hcp Ni (space group P63/mmc), -1.5% uniaxial strain along [0001] by PBEsol => V/N 10.3 Å3/atom [lab value: unstrained Ni (Fm-3m): volume 10.94 Å³/atom (diffraction)]
CrCo2Ge (space group P4/mmm), at 2 gigapascals by PBEsol => V/N 11.3 Å3/atom
TaNiGa (space group P-62m) by PBEsol => V/N 13.9 Å3/atom
Mn2B (space group Fddd), +1.5% biaxial strain in the (100) plane by MACE-MPA-0 (machine-learned potential) => V/N 9.1 Å3/atom [lab value: unstrained Mn2B (I4/mcm): volume 9.29 Å³/atom (diffraction)]
AgSb2F12 (silver(II) hexafluoroantimonate) (space group P-1), biaxially strained by +1.6% in the (001) plane by r²SCAN+D3(BJ) => V/N 14.3 Å3/atom [lab value: unstrained AgSb2F12 (P-1): volume 14.65 Å³/atom (diffraction)]
Sc4CoRu3C8 (space group I-42m), at 1.5 gigapascals by r2SCAN => V/N 11.1 Å3/atom
LiCuAg3Zn4 (space group Imm2), biaxially strained by +1.5% in the (010) plane by GAM => V/N 16.6 Å3/atom
Zr2Ag2In3Sn (space group Fmmm) by SevenNet-0 (machine-learned potential) => V/N 21.6 Å3/atom
PbCd4Se5 (space group Imm2), [001] axis strained uniaxially by -1.5% by r2SCAN => V/N 30.7 Å3/atom
HgMgSe2 (space group R3m) by PET-OMat-S (machine-learned potential) => V/N 28.8 Å3/atom
Nb2NiAs (space group P21/m) by SG4 => V/N 15.1 Å3/atom
C6H8O5 (space group P2/c) by r²SCAN+D3(BJ) => V/N 8.1 Å3/atom [lab value: volume 8.54 Å³/atom (203 K, diffraction)]
TaW3Cu2 (space group Cmmm), [010] axis strained uniaxially by +3% by HSE06 => V/N 15.3 Å3/atom
C12H12Te4 (space group C2/m), at 4.5 gigapascals by rVV10 => V/N 11.1 Å3/atom
ZrNi2Zn3 (space group P6/mmm) by PBEsol => V/N 13.8 Å3/atom
Ti3Se4 (space group C2/m), +0.75% uniaxial strain along [001] by PBEsol => V/N 18.8 Å3/atom
CsMnCoCl6 (space group P312) by MACE-MPA-0 (machine-learned potential) => V/N 31.3 Å3/atom
In4NPAs2 (space group P3m1) by PBEsol => V/N 24.0 Å3/atom
PMCA silver zinc tin sulfide (space group P-42m), P-42m site ordering, fraction of unlike pairs = 67% by PBEsol => V/N 22.2 Å3/atom
LuNiP2 (space group P4/nmm) by HSE06 => V/N 15.6 Å3/atom
Sr2AuGa (space group Amm2) by mBEEF => V/N 31.2 Å3/atom
Au4Ga3P3 (space group P3m1) by r2SCAN => V/N 18.8 Å3/atom
V3Al2C2N3 (space group R3m) by SevenNet-l3i5 (machine-learned potential) => V/N 8.8 Å3/atom
Ta8Si (space group I4/mmm) by HSE06 => V/N 17.6 Å3/atom
Fe4Ir (space group I4/m), -2.4% biaxial strain in the (100) plane by PET-OMat-S (machine-learned potential) => V/N 12.0 Å3/atom
Li10SiP2Se12 (space group P4_2mc), [100] axis strained uniaxially by -1% by PET-OMat-S (machine-learned potential) => V/N 22.7 Å3/atom
La3Cu3Sb4 (space group I-43d), at 4 gigapascals by PET-OMAD-S (machine-learned potential) => V/N 22.1 Å3/atom
NbMnAl (space group P6_3/mmc), spin-polarized, FM by HSE06 (remark: doubtful) => V/N 16.3 Å3/atom
AgCu2O4 (space group Imma) by PBEsol => V/N 12.5 Å3/atom
YSc2ZnN (space group P4/mmm) by HISS => V/N 18.5 Å3/atom
LiZrIrSn (space group F-43m) by PET-OMat-S (machine-learned potential) => V/N 17.1 Å3/atom
orthorhombic sodium tetrafluoroborate by r2SCAN => V/N 11.4 Å3/atom [lab value: volume 12.11 Å³/atom (diffraction)]